First-principles data

We ran DFT-PBE on the (11-20) surface of In3Ga2P4As (R3m) (6.2 Å film) and found that its mean distance to the nearest neighbour is 2.460 Å, its distance between the film's outermost nuclei is 4.926 Å and its shortest distance between two atoms is 2.345 Å. We ran RPBE on the (100) surface of IrRh5 (C2/m) (6.6 Å film) (remark: doubtful: it includes the strain energy of another functional's geometry) and found that its surface energy is 1.95 J/m2. We ran DFT-PBE on a (0001)-oriented surface of Mn$_{3}$Sn intermetallic (P6$_{3}$/mmc) (4.2 Å thick film) and found that its net moment is 2.31 μB/atom. When a (110)-oriented surface of ScTaFe$_{2}$ intermetallic (Fm-3m) (6.4 Å thick film) is calculated with DFT (r2SCAN) (remark: doubtful), the density of states within about 0.2 eV of the Fermi level is 1.154 states/eV per atom. When a neutral Hg vacancy defect ($\mathrm{Vac_{Hg}}$) in lithium mercury iodide (Li$_{2}$HgI$_{4}$) (P-42m) (28-atom host supercell) is calculated with DFT-PBE, the net spin moment of the cell is 2 μB and the largest spin moment on one atom is 0.303 μB. When Pt$_{3}$Se$_{4}$S$_{2}$ (R3) is calculated with DFT (LDA) (remark: doubtful), the density of states within about 0.2 eV of the Fermi level is 0.185 states/eV per atom. We ran r²SCAN+rVV10 on a free-standing 2D crystal of tantalum rhenium sulfide (TaReS$_{4}$) (Pm) (layer number N = 1) (remark: doubtful: it includes the strain energy of another functional's geometry) and found that its energy of formation is -1.00 eV/atom. We ran DFT (r2SCAN) on a neutral Sb vacancy in NiFeSb (R3m) (24-atom cell) (remark: doubtful) and found that its net spin moment of the cell is 0.026 μB and its largest spin moment on one atom is 3.295 μB. We ran vdW-DF on rutile VO$_{2}$ (P4$_{2}$/mnm) and found that its net moment is 0.33 μB/atom. When Si$_{8}$C$_{7}$Ge (Pm) is calculated with DFT (LDA), the density of states within about 0.4 eV of the Fermi level is 0.077 states/eV per atom. We ran DFT-PBE on antifluorite Rb$_{2}$Se (Fm-3m) and found that its volume is 44.6 Å³/atom. Measurements on it find a volume of 42.97 Å³/atom (diffraction). We ran rev-vdW-DF2 on orthorhombic GeS (Pnma) and found that its calculated band gap is 1.11 eV. In experiments on it, the band gap is 1.56 eV (orthorhombic layered alpha-GeS, 300 K, optical absorption).